Simulation summary

1. In2Te3, sheet: DFT-PBEsol a 4.171 Å, average distance from each atom to its closest neighbor 2.905 Å, z_max − z_min of the atomic positions 7.000 Å, shortest center-to-vertex distance in the Te coordination polyhedron 2.853 Å, maximum first-shell bond length around tellurium 3.112 Å
2. LiZnAuSn (F-43m, #216), P = 1.5 GPa: DFT-r2SCAN a 6.495 Å, calculated density 9.405 g cm⁻³, average distance from each atom to its closest neighbor 2.812 Å, shortest center-to-vertex distance in the Sn coordination polyhedron 2.812 Å, maximum first-shell bond length around tin 2.812 Å, ΔV/V -1.832 %
3. kalsilite KAlSiO4 (P31c, #159): DFT-r2SCAN a 5.151 Å, lattice parameter c 8.775 Å, calculated density 2.605 g cm⁻³, average distance from each atom to its closest neighbor 1.826 Å [experimental value: a = 5.16, c = 8.71 Å (trigonal kalsilite, stuffed tridymite type, diffraction); KAlSiO4 (kalsilite, P63): density = 2.61 g/cm³]
4. RuFeTe2Se2 (P2/m, #10), +1% biaxial strain parallel to (100): DFT-PBE (remark: doubtful) a 5.097 Å, b-axis length 3.884 Å, lattice parameter c 6.202 Å, calculated density 7.721 g cm⁻³, average distance from each atom to its closest neighbor 2.489 Å, shortest center-to-vertex distance in the Fe coordination polyhedron 2.442 Å
5. TlCrSe2O8 (C2/m, #12): PBE+U a 8.534 Å, b-axis length 5.482 Å, lattice parameter c 8.464 Å, lattice angle β of the conventional cell 94.80 °
6. zinc-blende GaSb (F-43m): DFT-r2SCAN a 6.133 Å, calculated density 5.513 g cm⁻³, average distance from each atom to its closest neighbor 2.656 Å [experimental value: a = 6.12 Å (zincblende, 293 K), density = 5.66 g/cm³ (sphalerite)]
7. CuAu-type CuInSe2, +2% [001] uniaxial strain: DFT-PBE a 4.144 Å, lattice parameter c 5.951 Å, calculated density 5.465 g cm⁻³, average distance from each atom to its closest neighbor 2.503 Å, shortest center-to-vertex distance in the Cu coordination polyhedron 2.451 Å, maximum first-shell bond length around copper 2.451 Å [experimental value: unstrained CuInSe2 (chalcopyrite, I-42d): density = 5.77 g/cm³]
8. GeSn5N8 (Pm, #6): DFT-PBE a 8.690 Å, b-axis length 3.403 Å, lattice parameter c 8.788 Å, calculated density 5.714 g cm⁻³, average distance from each atom to its closest neighbor 1.996 Å, lattice angle β of the conventional cell 119.5 °
9. TiF (P42/mmc), at 10 GPa: DFT (LDA) a 3.349 Å, lattice parameter c 4.278 Å, calculated density 4.628 g cm⁻³, average distance from each atom to its closest neighbor 1.987 Å, mean distance d_avg of the 4 nearest atoms from the F site 1.987 Å
10. IrCuAl6 (P-6m2, #187), P = 5 GPa: DFT-r2SCAN a 4.245 Å, lattice parameter c 7.522 Å, calculated density 5.907 g cm⁻³, average distance from each atom to its closest neighbor 2.458 Å, shortest center-to-vertex distance in the Al coordination polyhedron 2.451 Å, maximum first-shell bond length around aluminum 2.779 Å
11. SmLaMn10 (Immm, #71): DFT-PBE a 5.153 Å, b-axis length 7.943 Å, lattice parameter c 9.351 Å
12. MgSnN2 (P3m1): DFT-PBE a 3.447 Å, lattice parameter c 5.593 Å, calculated density 4.935 g cm⁻³, average distance from each atom to its closest neighbor 2.061 Å
13. Ta3VSe10 (Pm, #6), P = 5 GPa: DFT-PBEsol a 4.965 Å, b-axis length 4.822 Å, lattice parameter c 14.29 Å, calculated density 6.847 g cm⁻³, average distance from each atom to its closest neighbor 2.406 Å, mean first-shell distance at the Se site 2.486 Å
14. Ga6InAlN8 (P-42m, #111): DFT-PBEsol a 4.544 Å, lattice parameter c 9.071 Å, calculated density 5.958 g cm⁻³, average distance from each atom to its closest neighbor 1.944 Å, shortest center-to-vertex distance in the N coordination polyhedron 1.895 Å, maximum first-shell bond length around nitrogen 2.116 Å
15. ScAlO3 (R-3c, #167): DFT-PBEsol a 5.119 Å, lattice parameter c 12.43 Å, calculated density 4.236 g cm⁻³, average distance from each atom to its closest neighbor 1.911 Å, shortest center-to-vertex distance in the Sc coordination polyhedron 2.022 Å, maximum first-shell bond length around scandium 2.022 Å [experimental value: ScAlO3 (perovskite, Pnma): density = 4.28 g/cm³]
16. MgPb2Sn3S6 (P4/mmm, #123): DFT-PBE a 4.139 Å, lattice parameter c 17.42 Å, calculated density 5.491 g cm⁻³, average distance from each atom to its closest neighbor 2.764 Å
17. hexagonal LaCl3, -2.4% biaxial strain parallel to (0001): DFT-PBEsol a 7.249 Å, lattice parameter c 4.402 Å, calculated density 4.066 g cm⁻³, average distance from each atom to its closest neighbor 2.874 Å, shortest center-to-vertex distance in the Cl coordination polyhedron 2.874 Å, maximum first-shell bond length around chlorine 2.930 Å [experimental value: unstrained LaCl3 (P63/m): density = 3.84 g/cm³ (298 K); unstrained LaCl3 (hexagonal, P63/m): a = 7.483, c = 4.364 Å]
18. MgZn2O3 (Cmc2_1, #36), ordered Cmc21 structure with 33% unlike-atom pairs: DFT-PBE a 3.297 Å, b-axis length 17.04 Å, lattice parameter c 5.264 Å, calculated density 4.561 g cm⁻³, average distance from each atom to its closest neighbor 1.993 Å
19. Ba2BiSbS6 (Fm-3m, #225): DFT (LDA) a 10.15 Å, calculated density 5.062 g cm⁻³, average distance from each atom to its closest neighbor 2.708 Å
20. Co3GeSi2 (Cmmm, #65): DFT-PBEsol a 3.986 Å, b-axis length 12.04 Å, lattice parameter c 2.760 Å, calculated density 7.659 g cm⁻³, average distance from each atom to its closest neighbor 2.384 Å, shortest center-to-vertex distance in the Si coordination polyhedron 2.365 Å
21. Ag5PS4I2 (Amm2), +1% biaxial strain in the (001) plane: DFT-PBEsol a 7.509 Å, b-axis length 11.32 Å, lattice parameter c 6.506 Å, calculated density 5.720 g cm⁻³, average distance from each atom to its closest neighbor 2.372 Å, shortest center-to-vertex distance in the I coordination polyhedron 2.815 Å
22. Zn2MnSi (Fm-3m, #225), P = 12 GPa: DFT-PBE a 5.947 Å, calculated density 6.753 g cm⁻³, average distance from each atom to its closest neighbor 2.575 Å, mean distance d_avg of the 8 nearest atoms from the Mn site 2.575 Å
23. Pb3CoRhO6 (C2/c, #15): PBE+U a 8.751 Å, b-axis length 9.773 Å, lattice parameter c 7.691 Å, lattice angle β of the conventional cell 93.50 °
24. Sr3Mg2Eu2P6 (Pbam): PBE+U a 11.91 Å, b-axis length 13.35 Å, lattice parameter c 4.276 Å
25. Sc2NbVAl4Sb4 (C222, #21), +0.8% biaxial strain parallel to (010): DFT-PBEsol a 9.187 Å, b-axis length 9.355 Å, lattice parameter c 5.364 Å, calculated density 5.971 g cm⁻³, average distance from each atom to its closest neighbor 2.775 Å, shortest center-to-vertex distance in the Al coordination polyhedron 2.769 Å
26. MnVO4 (Cmmm, #65): DFT-PBEsol a 6.290 Å, b-axis length 6.356 Å, lattice parameter c 2.807 Å, calculated density 5.027 g cm⁻³, average distance from each atom to its closest neighbor 1.884 Å
27. LiMn2F5 (Cmcm): PBE+U a 4.129 Å, b-axis length 10.51 Å, lattice parameter c 10.46 Å
28. Ru3Ga (P63/mmc): DFT-PBE a 5.453 Å, lattice parameter c 4.359 Å, calculated density 11.03 g cm⁻³, average distance from each atom to its closest neighbor 2.671 Å
29. MgPbBi2 (P4/mmm, #123), +2.4% biaxial strain parallel to (001): DFT-PBEsol a 4.120 Å, lattice parameter c 6.777 Å, calculated density 9.376 g cm⁻³, average distance from each atom to its closest neighbor 3.247 Å, shortest center-to-vertex distance in the Pb coordination polyhedron 3.389 Å, maximum first-shell bond length around lead 3.433 Å
30. CaMnPb2 (I-4m2, #119), +1% biaxial strain parallel to (001): DFT-PBE a 4.598 Å, lattice parameter c 20.56 Å, calculated density 7.784 g cm⁻³, average distance from each atom to its closest neighbor 3.072 Å, shortest center-to-vertex distance in the Pb coordination polyhedron 2.850 Å, maximum first-shell bond length around lead 3.549 Å
31. TiNbMo4 (P2/m, #10), P = 3 GPa: DFT-r2SCAN a 2.788 Å, b-axis length 4.435 Å, lattice parameter c 7.675 Å, calculated density 9.178 g cm⁻³, average distance from each atom to its closest neighbor 2.696 Å, shortest center-to-vertex distance in the Ti coordination polyhedron 2.711 Å
32. RuCo2Si6 (P-3m1, #164), +1% biaxial strain parallel to (11-20): DFT-PBEsol a 3.793 Å, lattice parameter c 9.743 Å, calculated density 5.356 g cm⁻³, average distance from each atom to its closest neighbor 2.296 Å, shortest center-to-vertex distance in the Ru coordination polyhedron 2.432 Å, maximum first-shell bond length around ruthenium 2.536 Å